crystal & space group & system & lab value & method & calculated VBM–CBM gap [eV] \\
\hline
SnPt2SSe5 & P3m1 & +2% biaxial strain in the (0001) plane & - & DFT-LDA & 0.00 \\
Au2NiSn & P4/mmm & - & - & WC & 0.00 \\
Ba3SSe2 & #164 & +2% (11-20) biaxial strain, out-of-plane dimension fixed & - & TASK & 3.50 \\
C13H6F4O4Se & #19 & - & - & HSE06+D3(BJ) & 3.62 \\
LaBr3 & R-3 & on the lattice of YBr3 & unstrained LaBr3 (P63/m): optical gap = 5.4 eV (10 K, synchrotron luminescence excitation spectra) & DFT-LDA & 3.19 \\
LiUFe4P4 & #65 & - & - & PBEsol+SOC & 0.00 \\
C4Cl3CoO4Si & #146 & - & - & PBEsol0 & 6.17 \\
Ba2TiSnO6 & #25 & - & - & r2SCAN meta-GGA & 2.71 \\
Ba2LaSbO6 & #148 & -1% equibiaxial strain in (0001) & - & HSE06@PBE & 6.03 \\
GaS & P63/mmc & started as wurtzite & GaS (phase not stated): band gap = 2.5 eV (indirect, bulk) & HSE12 & 0.00 \\
HgZnSn2Sb4 & #39 & - & - & GAM & 0.00 \\
Rn & P63/mmc & - & - & HSE06+D3 & 6.07 \\
K2Au2HfTe4 & #21 & - & - & HSE06 hybrid DFT & 1.28 \\
Ba3P2O2S6 & #164 & - & - & HSE06 hybrid DFT & 3.15 \\
BeMg4S5 & R3m & - & - & HSE06 hybrid DFT & 4.58 \\
Nb7Ru & #229 & - & - & AM05 & 0.00 \\
Cr3GaC2 & #194 & under uniaxial strain of +0.5% in the [11-20] direction & - & HSEsol & 0.00 \\
Al4ZrGeSe10 & #38 & - & - & HSE06 hybrid DFT & 0.45 \\
InGa3Al3As7 & #160 & -2.25% (0001) biaxial strain, out-of-plane dimension fixed & - & DFT (PBEsol) & 0.51 \\
C7H5N & #7 & - & - & HSE06+D3 & 4.63 \\
SrBaZr2O6 & #123 & - & - & LAK & 3.95 \\
C6H17PN2O5 & #2 & - & - & ωB97X & 11.17 \\
BaSrCrNbO6 & F-43m & spins alternating (111) planes & - & DD-RSH-CAM & 5.14 \\
Ba3SrIr2O9 & P-3m1 & - & - & HSE06 hybrid DFT & 0.00 \\
KSe3 & #5 & - & - & B1WC & 2.24 \\
Ti8Fe6IrPt & #139 & -3% (110) biaxial strain, out-of-plane dimension fixed & - & HSE12s & 0.00 \\
Ti5Al2C3 & R-3m & +1% biaxial strain in the (11-20) plane & - & HSE06 hybrid DFT & 0.00 \\
C2H7N3O2 & #2 & at p = 1 GPa & - & HISS & 5.60 \\
BiAs2InSe2Te4 & #6 & +1.5% equibiaxial strain in (001) & - & HSE06 hybrid DFT & 0.49 \\
Y2Pd5Si2 & #123 & - & - & vdW-DF-cx & 0.00 \\
Zn4Sn3SiP8 & #5 & +2.4% (001) biaxial strain, out-of-plane dimension fixed & - & DFT (PBEsol) & 0.78 \\
Ba2CdF6 & I4/mmm & - & - & r2SCAN meta-GGA & 4.77 \\